SevenNet-0 (machine-learned potential) predicts that Au1 Cu5 I6 (space group No. 156) has a cell volume per atom of 28.7 Å³ per atom.

MACE-MPA-0 (machine-learned potential) gives Sc8InGaN10 (space group P-1) a cell volume per atom of 11.4 Å³ per atom.

GGA-PBEsol gives CsNaNb2O6 (space group P4/mmm) a cell volume per atom of 13.0 Å³ per atom.

GGA-PBE predicts that tetragonal strontium hafnate (space group No. 140) (+4.5% biaxial strain in the (001) plane) has a cell volume per atom of 14.9 Å³ per atom.

DFT-LDA gives lanthanum scandate (space group No. 167) (at 4 GPa) a cell volume per atom of 12.5 Å³ per atom. Experiment gives LaScO3 (Pnma) at ambient pressure a volume of 13.31 Å³/atom (diffraction).

SevenNet-l3i5 (machine-learned potential) gives C1 Si11 (space group No. 156) a cell volume per atom of 18.8 Å³ per atom.

MACE-MPA-0+D3(BJ) (machine-learned potential) predicts that wurtzite GaN (space group P63mc) (-1.5% biaxial strain in the (11-20) plane) has a cell volume per atom of 11.2 Å³ per atom. As measured, unstrained GaN (P63mc) has a volume of 11.52 Å³/atom (diffraction).

WC predicts that tin nitride (space group No. 220) has a cell volume per atom of 14.6 Å³ per atom.

SevenNet-l3i5 (machine-learned potential) gives ordered Zr0.5Ti0.5WSi2 (space group No. 6) a cell volume per atom of 15.1 Å³ per atom.

GGA-PBE gives Bi2 Mg1 O6 Sn1 (space group No. 8) (at 5 GPa) a cell volume per atom of 13.6 Å³ per atom.

optB88-vdW gives B1 indium nitride a cell volume per atom of 13.3 Å³ per atom. Measurements on InN (P63mc) find a volume of 15.39 Å³/atom (diffraction).

PET-MAD-S 1.6 (machine-learned potential) predicts that C3 N4 Ti7 (space group No. 107) (at 4.5 GPa) has a cell volume per atom of 9.7 Å³ per atom.

PET-OMat-S (machine-learned potential) gives Re3CuZn4 (space group Im-3m) a cell volume per atom of 14.0 Å³ per atom.

GGA-PBEsol gives Mg2GeSiO6 (space group R3) a cell volume per atom of 9.3 Å³ per atom.

rigid-ion Morse (force field) predicts that ordered BaZr0.5Ti0.5O3 (space group No. 99) (started as Cm) (remark: doubtful: this method may have relaxed the cell to another structure than the given one) has a cell volume per atom of 13.8 Å³ per atom.

Stillinger-Weber (force field) gives ordered Cd0.5Zn0.5S (space group No. 6) (-0.75% biaxial strain in the (001) plane) a cell volume per atom of 22.0 Å³ per atom.